CdMg₃Zn₂O₆ (space group P1, no. 1) by HSE06@PBE => calculated band gap 3.26 eV
zincblende MgSe by SevenNet-0+D3(BJ) (machine-learned potential) => mean atomic volume 25.9 Å^3/atom
Si₇Ge₄Sn₃ (space group Cm, no. 8) by GFN1-xTB (tight binding) => mean atomic volume 24.5 Å^3/atom
Mg₂ZnPAs (space group P3m1, no. 156), neutral vacancy on the P sublattice, 30-atom supercell, elemental reference states by PET-OMat-S+D3(BJ) (machine-learned potential) => defect formation energy 2.51 eV
WTiTe₄, freestanding sheet by MACE-MPA-0 (machine-learned potential) => ΔE_f -0.35 eV/atom
V3S4 (space group P63/m), (0001) surface, 8.0 Å film by PET-OMat-S (machine-learned potential) => surface energy σ 0.83 J/m²
1T-TiSe₂, As dopant on a Se site, x_As = 12.5% by r²SCAN+D3(BJ) => N(E) within ~0.4 eV of E_F 0.264 states/eV per atom
ZrSnS₄ (space group P2/m, no. 10), freestanding sheet, 1 layer thick by r²SCAN+D3(BJ) => calculated E_g^dir 1.277 eV
Ag (space group Fm3̄m, no. 225), (001) facet, 18.2 Å thin film by PBEsol => N(E) within ~0.2 eV of E_F 0.263 states/eV per atom
diamond cubic Si (space group Fd-3m), (111) surface, 6.3 Å film, hydrogen-capped by HSE06@PBE => calculated band gap 2.05 eV [lab value: bulk Si (cubic, Fd-3m): band gap = 1.12 eV (298 K)]
HfGeSi₄N₈ (space group I4̄, no. 82) by PET-MAD-S 1.6 (machine-learned potential) (remark: doubtful: the cell is unstable against strain in DFT) => modulus of rigidity (Hill average) 87.53 GPa, Young's modulus E in the Hill approximation 232.7 GPa, Poisson's ratio from the Hill-averaged bulk and shear moduli 0.329, longitudinal sound velocity v_l (polycrystalline) 8.074 km/s, v_t (polycrystal) 4.072 km/s, Debye temperature Θ_D from the average sound velocity 617.2 K
1H-CaAlSi by r2SCAN => a 4.189 Å, c-axis lattice parameter 4.411 Å [lab value: a = 4.196, c = 4.414 Å (hexagonal 1H, flat AlSi planes, single crystal, synchrotron x-ray and neutron diffraction)]